First-principles data

With r2SCAN meta-GGA, we obtain for Ba3AuGa (Fmmm, #69) a product of resistivity and electron mean free path along the least favourable axis of 54.4 ×10⁻¹⁶ Ω m².

With r2SCAN+U+rVV10, we obtain for CsMgVBr6 (C2, #5) a net magnetization of 0.073 T.

With r2SCAN meta-GGA, we obtain for L12 TiPd3 a ΔHf of -0.65 eV/atom. When TiPd3 (P63/mmc) is measured, the formation enthalpy is -260 kJ/mol.

Calculations on FePt3Al (C2/c) with r2SCAN meta-GGA yield a C11 of 330 GPa, a C12 of 179 GPa, a C13 of 149 GPa, a C22 of 283 GPa, a C23 of 161 GPa and a C33 of 352 GPa.

With r2SCAN+rVV10, we obtain for Cs4PbSn3Cl12 (Im-3m) an E above hull of 28 meV atom⁻¹, a cohesive energy (E_coh) of 3.34 eV/atom, a theoretical density of 3.70 g/cm³ and a ΔHf (incl. SOC) of -1.705 eV/atom.

With r2SCAN+rVV10, we obtain for RbTlZn2Cl6 (C2/c, #15) a mean net atomic charge of Rb from Bader analysis of 0.87 e, a mean net atomic charge of Tl from Bader analysis of 0.78 e, a mean net atomic charge of Zn from Bader analysis of 1.17 e and a mean net atomic charge of Cl from Bader analysis of -0.67 e.

Calculations on Ba5SrSb4 (C2/m, #12) with HSE06 hybrid DFT yield a computed band gap of 0.26 eV.

Calculations on Ni2IrZn4 (I4/mmm, #139) with r2SCAN meta-GGA yield an average QTAIM atomic volume of Ni of 13.1 Å3, an average QTAIM atomic volume of Ir of 19.2 Å3 and an average QTAIM atomic volume of Zn of 12.7 Å3.

With r2SCAN meta-GGA, we obtain for Sm2NiGa9Ge2 (P4/nmm, #129) (remark: 4f levels left out) a computed band gap of 0.00 eV.

Calculations on Sr2GdTaO6 (P21/c) with r2SCAN meta-GGA yield a hole effective mass at 7° from the c axis of 2.8 m0, a hole effective mass along [010] of 3.0 m0 and a valence-band hole effective mass at an angle of 7° to the reciprocal axis a* of 4.0 m0.

Calculations on Ce2Si2IBr (P3m1, #156) with r2SCAN+rVV10 yield a ΔHf of -1.29 eV/atom.

With r2SCAN meta-GGA, we obtain for La4RhPd2 (Cm, #8) a mean net atomic charge of La from Bader analysis of 1.19 e, a mean net atomic charge of Rh from Bader analysis of -1.70 e and a mean net atomic charge of Pd from Bader analysis of -1.54 e.

With r2SCAN meta-GGA, we obtain for KSb3O5 (P21/c, #14) a m*_DOS (electrons) of 2.9 m0, a Nc at 300 K of 1.2e+20 cm^-3, an energy separation between the two lowest conduction bands of 0.00 eV, a hole mass of 2.2 m0, a hole density-of-states effective mass of 2.3 m0 and an effective density of states for holes at T = 300 K of 8.9e+19 cm^-3.

With r2SCAN meta-GGA, we obtain for Na3MnZr2Se6 (C2/m, #12) an electron occupation of the 3d subshell per manganese atom of 5.3, a barycentre of the filled part of the Mn 3d band referenced to the Fermi energy of -3.90 eV, an electron occupation of the 4d subshell per zirconium atom of 2.7, an electron occupation of the 4p subshell per selenium atom of 4.9 and a barycentre of the filled part of the Se 4p band referenced to the Fermi energy of -3.89 eV.

With r2SCAN+rVV10, we obtain for magnesium thioaluminate (MgAl2S4) (R-3m, #166) an Al quadrupolar coupling magnitude of 9.21 MHz and a highest zero-field quadrupole resonance frequency of the Al nuclei of 2.76 MHz.

With r2SCAN+rVV10, we obtain for NaGaTe2 (I4/mcm, #140) an average QTAIM atomic volume of Na of 10.8 Å3, an average QTAIM atomic volume of Ga of 16.6 Å3 and an average QTAIM atomic volume of Te of 43.0 Å3.

Calculations on C10H12Nd2O14 (P-1) with r2SCAN+rVV10 yield a C24 of 5.5 GPa, a C25 of 1.5 GPa, a C26 of 7.5 GPa, a C34 of -11.5 GPa, a C35 of 5.9 GPa and a C36 of 3.7 GPa.

With r2SCAN meta-GGA, we obtain for Sm2UN4 (Pbam, #55) an average QTAIM atomic volume of Sm of 16.1 Å3, an average QTAIM atomic volume of U of 15.1 Å3 and an average QTAIM atomic volume of N of 14.3 Å3.

Calculations on Cu2SnS2 (Pm, #6) with r2SCAN meta-GGA yield a G of 13.0 GPa, an elastic modulus of 35.4 GPa, a Poisson coefficient of 0.36, a theoretical density of 5.17 g/cm³, a bulk modulus of 35.7 GPa and a universal anisotropic index of 1.8.

Calculations on Fe2Rh (Cmcm, #63) with r2SCAN meta-GGA yield a site-projected magnetic moment of Rh of 1.04 μ_B.

With r2SCAN+rVV10, we obtain for AtI (Cmcm) a mh* along c of 0.19 m0, a hole effective mass along [010] of 0.49 m0 and a hole effective mass along the a axis of 7.8 m0.

Calculations on C21H14BrClN2 (P-1, #2) with r2SCAN+rVV10 shifted to the HSE06 gap yield a direct absorption onset at α = 1 μm⁻¹ of 4.09 eV, a computed absorption threshold measured from the band-gap energy of 0.07 eV, a direct absorption onset at α = 10 μm⁻¹ of 4.13 eV, a linear absorption coefficient (direct transitions, 589 nm) of 0.00 per μm and a maximum theoretical PV efficiency for a 0.5-micrometer-thick absorber (direct absorption only) of 0.0 %.

Calculations on YCu2Ge2 (P4/nmm, #129) with r2SCAN meta-GGA yield a computed band gap of 0.00 eV.

Calculations on LaCuGa (C2/m, #12) with r2SCAN meta-GGA yield an imaginary part of the interband dielectric function at 3 eV of 9.4 and an imaginary part of the interband dielectric function at 5 eV of 8.1.